Calculated properties

crystal & space group & system & functional & remark & result & expt. \\
\hline
Fe5Ni2 & C2/m & - & PBE & - & average DOS within approximately ±0.2 eV of the Fermi level 0.911 states/eV per atom; DOS spin polarization near E$_F$ -35.85 %; largest atomic spin magnetic moment 2.436 μ_B & - \\
SnMg$_2$O$_4$ & Pbam & - & HSE06 & - & computed bandgap 4.35 eV & - \\
Pb$_3$Y$_5$ & P6$_3$/mcm & neutral Pb monovacancy, cell size N$_{atoms}$ = 32 & PBEsol & - & average DOS within approximately ±0.4 eV of the Fermi level 0.802 states/eV per atom & - \\
δ-HfN(001) slab & - & t$_{film}$ = 13.5 Å & r2SCAN+SOC & doubtful: it includes the strain energy of another functional's geometry & surface energy σ 1.56 J/m2 & - \\
TaNb$_2$TiSi$_4$ & Pmm2 & neutral Ti antisite on the Nb site (next to 6 Si and 4 Ti), 32-atom host supercell, chemical potentials taken from the elemental phases & PBE & doubtful: it includes the strain energy of another functional's geometry & E$_f$ -0.19 eV & - \\
orthorhombic CaZrO3 & Pnma & - & PBE & - & ΔE$_f$ -3.33 eV per atom & formation enthalpy = -1766.9 kJ/mol (298 K) \\
Ge$_5$C(11$\bar{2}$0) slab & P3m1 & t$_{film}$ = 7.5 Å & LDA & doubtful: it includes the strain energy of another functional's geometry & surface energy σ 0.81 J/m2 & - \\
L12 Pb$_3$La & - & - & PBE+D3(BJ) & doubtful: it includes the strain energy of another functional's geometry & ΔE$_f$ -0.48 eV per atom & formation enthalpy = -229 kJ/mol (give or take 0.022, at 300 K, by direct isoperibol calorimetry) \\
Si$_5$C$_3$Ge$_2$ & Cm & - & SCAN & doubtful: it includes the strain energy of another functional's geometry & ΔE$_f$ 0.17 eV per atom & - \\
ScGe$_2$SbTe$_5$ & P3m1 & P dopant on a Te site (next to 3 Ge and 3 Sc), doped with 5% phosphorus & rev-vdW-DF2 & - & lattice parameter along the a axis 4.184 angstrom; unit cell dimension c 17.00 angstrom; mean distance between the dopant and its 6 nearest neighbours 2.757 angstrom; atomic volume change ΔΩ/Ω$_0$ -1.857 % & - \\
Sr$_4$Sb$_4$Bi$_3$P & I4mm & - & r2SCAN & - & ΔE$_f$ -0.60 eV per atom & - \\
ordered MoTe$_{1.5}$S$_{0.5}$ & Cm & 2D form, 1-layer & r2SCAN & doubtful & E$_{vac}$ − E$_{VBM}$ 5.39 eV & - \\
PdTa$_2$S$_6$ & C2/m & 2D form, 1-layer & PBE+D3(BJ) & - & ΔE$_f$ -0.85 eV per atom & - \\
PtSeTe & P3m1 & 2D form, 2-layer & PBEsol & - & computed bandgap 0.00 eV & - \\
Pt$_2$LaGeSi & P4/nmm & Ir dopant on a Pt site (4-fold site), doped with 25% iridium & WC & - & average DOS within approximately ±0.4 eV of the Fermi level 0.498 states/eV per atom & - \\
rhombohedral Bi(11$\bar{2}$0) slab & R$\bar{3}$m & t$_{film}$ = 11.4 Å & PBE & - & work function Φ 4.24 eV & Bi (R-3m): work function = 4.35 eV (polycrystal) \\